First-principles data

According to PET-OMAD-S (machine-learned potential), ordered Ta4Al0.5Ga0.5Ge (P422, no. 89) ((001) plane strained biaxially by +2.4%, remaining dimensions unchanged) has an energy relative to the unstrained cell of 24.24 meV/atom and a mean in-plane stress, positive in tension of 9.293 GPa. At the MACE-MPA-0 (machine-learned potential) level, magnesium rhodium nickel carbide (MgRh2NiC) (P4/mmm, no. 123) (remark: without LO-TO splitting) shows a highest zone-center phonon frequency of 427 cm⁻¹. According to LDA, hafnium tin sulfide (Hf2SnS6) (C2/m, no. 12) has a computed band gap of 0.58 eV. According to LDA, Fe6AlGaGe4 (Immm) has a density of states within about 0.4 eV of the Fermi level of 0.725 states/eV per atom, a spin polarisation near the Fermi level of -52.60 % and a largest spin moment on one atom of 1.532 μB. According to PET-MAD-S 1.6 (machine-learned potential), HgPb2SSe2 (Imm2, no. 44) has a volume of 26.7 Å³ per atom. According to LDA, AlGe3C3N (Pm, no. 6) has a bulk modulus of 195 GPa. At the LDA level, GaAlPAs (R3m) (-3% uniaxial strain along [0001], other dimensions held) shows an energy relative to the unstrained cell of 10.16 meV/atom and a uniaxial stress, positive in tension of -5.134 GPa. According to TM, Zn2CaSiAs (I4mm, no. 107) has a density of states within about 0.2 eV of the Fermi level of 0.297 states/eV per atom. According to HSE06, Ta2Co intermetallic (I4/mcm, no. 140) (-1% (110) biaxial strain) (remark: without LO-TO splitting) has a highest zone-center phonon frequency of 341 cm⁻¹. At the r2SCAN level, Mg2Ba2Sb2O (P63/mmc, no. 194) shows a formation energy of -1.61 eV per atom. At the PET-OMat-S (machine-learned potential) level, rubidium indium iodide (RbInI2) (C2/c, no. 15) shows a bulk modulus of 7 GPa. At the r2SCAN level, aluminum niobate (Cmmm, no. 65) shows a computed smallest direct gap of 1.891 eV. According to BLYP, Al3B2P3Sb2 (R3m, no. 160) (remark: doubtful: it includes the strain energy of another functional's geometry) has a formation energy of -0.17 eV per atom. According to PBEsol, cesium azide (R-3m, no. 166) has a formation energy of -0.24 eV per atom. In the lab, CsN3 (I4/mcm) shows a formation enthalpy of -9.92 kJ/mol, or -0.0257 eV/atom. At the HSE06 level, Zn2Al (Cmmm) (on the lattice of Ag2Al) (remark: without LO-TO splitting) shows a highest zone-center phonon frequency of 219 cm⁻¹. According to r2SCAN, lithium calcium cobalt hydride (LiCaCoH6) (F-43m, no. 216) ((110) plane strained biaxially by +2%, remaining dimensions unchanged) has a lowest optical phonon at the zone centre (negative if imaginary) of 146.5 cm⁻¹, a mean electronic relative permittivity of 3.886 and a long-wavelength refractive index (mean over directions) of 1.971. According to r2SCAN+rVV10, alpha-tin selenide (under uniaxial strain of -0.8% in the [100] direction) has a computed smallest direct gap of 1.138 eV. Experiment gives unstrained SnSe (orthorhombic (GeS-type, Pnma)) a smallest direct gap of 1.07 eV (single crystal, 20 K, photoreflectance). At the LDA level, NbRuNiCu intermetallic (Pmmm, no. 47) shows a mean Fermi velocity of 3.826 10⁵ m/s. At the OFR2 level, Ni2PtAg3Bi6 (R-3) shows a density of states within about 0.4 eV of the Fermi level of 0.402 states/eV per atom. At the r2SCAN level, titanium gallium nitride (Ti2GaN) (R-3m, no. 166) shows a formation energy of -1.28 eV per atom. At the PBEsol level, Al2Zr2O7 (Fd-3m) shows a lowest optical phonon at the zone centre (negative if imaginary) of -280.5 cm⁻¹. At the PET-MAD-S 1.6 (machine-learned potential) level, francium zinc antimonide (Fr4ZnSb2) (R-3m, no. 166) shows a formation energy of -0.51 eV per atom. According to HSE12s, NiCuGa intermetallic (Amm2, no. 38) has a computed band gap of 0.00 eV. According to Hartree-Fock, Hg5ZnS2Te4 (P3m1, no. 156) has a computed smallest direct gap of 5.062 eV. According to MS0, cesium bismuth fluoride (CsBi2F7) (Cmmm, no. 65) (at 5 GPa) has a volume of 18.2 Å³ per atom. At the LDA level, yttrium magnesium boride (YMgB4) (P6/mmm, no. 191) (2/2 SL) shows a volume of 10.4 Å³ per atom. According to LDA, LaPdCuZn (R3m) (-1.2% biaxial strain in the (11-20) plane) has a density of states within about 0.2 eV of the Fermi level of 0.607 states/eV per atom and a mean Fermi velocity of 4.871 10⁵ m/s. At the HSE06 level, Sr2P2O2S3 (C2/m, no. 12) shows a mean distance from the P site to its first shell of neighbours of 1.563 Å. According to AM05, Bi2Sb4O8S (P-1) (remark: doubtful: it includes the strain energy of another functional's geometry) has an energy of mixing from Bi6O8S and Sb6O8S in the R-3 structure of -3.970 meV/atom. At the r2SCAN-L level, sodium indium scandium sulfide (Na2InScS4) (P-3m1, no. 164) shows a computed band gap of 2.06 eV. At the PBEsol level, CaYPt2 intermetallic (P4/mmm, no. 123) shows a density of states within about 0.2 eV of the Fermi level of 0.420 states/eV per atom, a mean Fermi velocity of 7.045 10⁵ m/s, a shear modulus (Hill average) of 38.11 GPa, a Young's modulus (Hill average) of 100.2 GPa, an elastic constant C11 of 138.0 GPa and an elastic constant C12 of 72.27 GPa. At the r2SCAN+D4 level, InBr2Cl (C2) shows a volume of 30.2 Å³ per atom.